Calculated properties

| formula | space group | case | theory | cell volume per atom [Å3/atom] | experimental value |
|---|---|---|---|---|---|
| PbAl2ZrO6 | #123 | - | SCAN | 10.1 | - |
| rock-salt YAs | #225 | at 1.5 GPa | PBEsol | 23.4 | YAs (Fm-3m) at ambient pressure: volume 24.21 Å³/atom (diffraction) |
| SnC11 | #187 | - | rev-vdW-DF2 | 11.3 | - |
| Ca3Hf3Al2C2 | #115 | - | PBE | 20.6 | - |
| Cd4Mn2Se3Te3 | #6 | -1.2% biaxial strain in the (001) plane | PET-OMat-S+D3(BJ) (machine-learned potential) | 29.7 | - |
| cubic K2TeCl6 | Fm-3m | - | PET-OMAD-S (machine-learned potential) | 28.6 | volume 28.96 Å³/atom (diffraction) |
| MnP-type NiSi | - | - | LDA | 11.5 | volume 12.10 Å³/atom (diffraction) |
| Sr2ZrRuO6 | #38 | at 2 GPa | CHGNet 0.3.0 (machine-learned potential) | 13.5 | - |